{"compound": "FeB4", "space_group": "Pnnm", "system": "(100) plane strained biaxially by -1.6%", "method": "DFT (PBEsol)", "D(E) averaged from about 0.2 eV below to about 0.2 eV above EF [states/eV per atom]": 0.334, "energy difference ΔE with respect to the unstrained lattice [meV/atom]": 7.604, "average in-plane normal stress (+ tensile, − compressive) [GPa]": -10.68}
{"compound": "TiHf2NbSi4", "space_group": "Pmmm", "method": "RPBE", "remark": "doubtful: it includes the strain energy of another functional's geometry", "enthalpy of formation [eV atom⁻¹]": -0.39}
{"compound": "Sc3Ti2N3O4", "space_group": "I-4m2", "method": "SevenNet-0 (machine-learned potential)", "enthalpy of formation [eV atom⁻¹]": -2.24}
{"compound": "ScSbO4", "space_group": "Cmmm", "system": "shear strain of +5.4% between the [001] and [010] directions", "method": "mBJ", "theoretical electronic band gap [eV]": 2.95}
{"compound": "SrC2N2O2", "space_group": "C2/c", "method": "DFT (PBEsol)", "average volume per atom [Å3/atom]": 14.3}
{"compound": "LiLaTiO4", "space_group": "P4/nmm", "experiment": "volume = 12.28 Å³/atom (diffraction)", "method": "PBE+D3(BJ)", "average volume per atom [Å3/atom]": 12.2}
{"compound": "Cu2SnWO6", "space_group": "R-3", "method": "PET-MAD-S 1.6 (machine-learned potential)", "average volume per atom [Å3/atom]": 10.9}
{"compound": "MoTe2", "system": "nanosheet", "method": "DFT (PBEsol)", "remark": "without LO-TO splitting", "ω_max(Γ) [cm^-1]": 295}
{"compound": "γ-Li3VO4", "method": "DFT (PBEsol)", "remark": "doubtful", "hole conductivity effective mass (directional harmonic mean) [m0]": 3.940}
{"compound": "YInN2", "space_group": "P4/mmm", "method": "DFT (PBEsol)", "arithmetic mean of the Voigt and Reuss shear moduli [GPa]": 107.7, "aggregate Young's modulus Y (VRH) [GPa]": 265.7, "C11 [GPa]": 320.8, "C12 [GPa]": 79.48, "C13 [GPa]": 99.34, "C33 [GPa]": 300.4}
{"compound": "RhCo2", "space_group": "P-3m1", "method": "r2SCAN+rVV10", "magnetic moment [μB per atom]": 1.46}
{"compound": "wurtzite InSb", "system": "(0001) plane strained biaxially by +2%", "method": "r2SCAN meta-GGA", "wavenumber of the lowest-lying optical phonon at the Brillouin zone centre (negative if imaginary) [cm^-1]": 31.90}
{"compound": "NbWCN", "space_group": "P3m1", "method": "DFT (PBEsol)", "D(E) averaged from about 0.2 eV below to about 0.2 eV above EF [states/eV per atom]": 0.139}
{"compound": "K2AgSbI6", "space_group": "Fm-3m", "system": "at p = 2 GPa", "method": "PW91", "theoretical smallest direct gap [eV]": 1.412}
{"compound": "Nb3RuN4", "space_group": "P3m1", "system": "(0001) plane strained biaxially by +1.5%", "method": "DFT (PBE)", "D(E) averaged from about 0.2 eV below to about 0.2 eV above EF [states/eV per atom]": 0.456}
{"compound": "SiO2", "space_group": "Ima2", "system": "+0.75% biaxial strain in the (100) plane", "experiment": "unstrained SiO2 (P3221): volume = 12.55 Å³/atom (diffraction)", "method": "DFT (PBEsol)", "average volume per atom [Å3/atom]": 18.2}
{"compound": "RuCoSi4", "space_group": "R-3m", "method": "PET-OMat-S (machine-learned potential)", "average volume per atom [Å3/atom]": 14.0}
{"compound": "ordered Hg0.75Zn0.25S0.75Se0.25", "space_group": "Pm", "method": "Stillinger-Weber (force field)", "average volume per atom [Å3/atom]": 24.5}
{"compound": "MnFePt2", "space_group": "Pmmm", "method": "DFT (PBE)", "remark": "not the ground state; doubtful", "enthalpy of formation [eV atom⁻¹]": -0.27}
{"compound": "AgCuSn", "space_group": "P3m1", "method": "DFT (PBE)", "enthalpy of formation [eV atom⁻¹]": 0.17}
{"compound": "SnGeSi10", "space_group": "Cm", "method": "PET-OMat-S (machine-learned potential)", "enthalpy of formation [eV atom⁻¹]": 0.06}
{"compound": "CdMnTe2", "space_group": "Cmmm", "system": "+2% (100) biaxial strain, out-of-plane dimension fixed", "method": "PBE+rVV10L+U", "magnetic moment [μB per atom]": 0.00}
{"compound": "ScB3N4", "space_group": "Pmm2", "method": "MACE-MPA-0 (machine-learned potential)", "remark": "doubtful: it includes the strain energy of another functional's geometry", "enthalpy of formation [eV atom⁻¹]": -0.60}
{"compound": "B2NSb", "space_group": "P3m1", "system": "(0001) plane strained biaxially by +1%", "method": "DFT (PBE)", "εzz (z normal to the (0001) plane) [%]": -0.338}